DFT (r2SCAN) gives Ru11Hf (space group P-62m) a formation energy from the elements of -0.03 eV atom⁻¹. DFT (r2SCAN) gives TlCd4K (space group Cmcm) (spin-unpolarized) a formation energy from the elements of -0.08 eV atom⁻¹. r²SCAN+rVV10 gives LiCrVTe3 (space group Cmc21) a formation energy from the elements of -0.68 eV atom⁻¹. r²SCAN+U predicts that MoCsCl4 (space group Cmcm) has a formation energy from the elements of -1.58 eV atom⁻¹. r²SCAN+rVV10 predicts that MgSO3·5H2O (space group Cm) has a formation energy from the elements of -1.31 eV atom⁻¹. DFT (r2SCAN) gives BaYCuCoO5 (space group P4mm) a formation energy from the elements of -2.29 eV atom⁻¹. r²SCAN+rVV10 gives Cs3Sb7 (space group R3c) a formation energy from the elements of -0.37 eV atom⁻¹. DFT (r2SCAN) gives Al2BeGeO6 (space group P21) a formation energy from the elements of -2.79 eV atom⁻¹. DFT (PBE) predicts that MnCuGe (space group F-43m) has a formation energy from the elements of 0.11 eV atom⁻¹. DFT (r2SCAN) gives MnAcSi (space group P63/mmc) a formation energy from the elements of -0.45 eV atom⁻¹. Experimentally, YGa2 (P6/mmm) has a formation enthalpy of -204.3 kJ/mol (powder, high-temperature direct synthesis calorimetry). DFT (r2SCAN) gives YGa2 (space group Fd-3m) a formation energy from the elements of -0.63 eV atom⁻¹. DFT (r2SCAN) gives ZnNi9Ca2H (space group Cmm2) a formation energy from the elements of -0.13 eV atom⁻¹. DFT (r2SCAN) gives Sn3Pt2Sc3Li3 (space group Imm2) a formation energy from the elements of -0.79 eV atom⁻¹. DFT (r2SCAN) predicts that MnPtBe2 (space group F-43m) has a formation energy from the elements of -0.30 eV atom⁻¹. DFT (r2SCAN) predicts that Pd2Li2O5 (space group P21/m) has a formation energy from the elements of -0.95 eV atom⁻¹. r²SCAN+U gives CrAlMgO4 (space group P4122) a formation energy from the elements of -2.95 eV atom⁻¹.